wurtzite AlN (P6_3mc) by OFR2 → unit-cell parameter a 3.112 angstrom, c lattice constant 4.994 angstrom; vs measured: a = 3.112, c = 4.981 Å (wurtzite)
B2 TlCl by r²SCAN+D3 (remark: D3 may have made this false) → unit-cell parameter a 3.810 angstrom; vs measured: a = 3.85 Å (CsCl type, X-ray diffraction)
In5RhCe (P4/mmm) by revTPSS → unit-cell parameter a 4.623 angstrom, c lattice constant 7.431 angstrom; vs measured: a = 4.656, c = 7.542 Å (single crystal, single-crystal diffraction)
bixbyite In2O3 by RPBE → unit-cell parameter a 10.381 angstrom; vs measured: a = 10.118 Å (bcc cubic)
BeBr2 (Ibam) by PBE+D3 → unit-cell parameter a 5.522 angstrom, b-axis lattice constant 10.447 angstrom, c lattice constant 5.501 angstrom; vs measured: a = 5.569, b = 10.405, c = 5.543 Å (diffraction, on the paper's own axes)
Co3Lu (R-3m) by RPBE → unit-cell parameter a 4.991 angstrom, c lattice constant 24.252 angstrom; vs measured: a = 4.955, c = 24.101 Å (PuNi3 type, X-ray diffraction)
SbF3 (Ama2) by revPBE → unit-cell parameter a 7.266 angstrom, b-axis lattice constant 8.875 angstrom, c lattice constant 5.647 angstrom; vs measured: a = 7.26, b = 7.46, c = 4.95 Å (single crystal, single-crystal diffraction, on the paper's own axes)
ReK2H9 (P-62m) by HSEsol → unit-cell parameter a 9.430 angstrom, c lattice constant 5.488 angstrom; vs measured: a = 9.599, c = 5.549 Å (diffraction)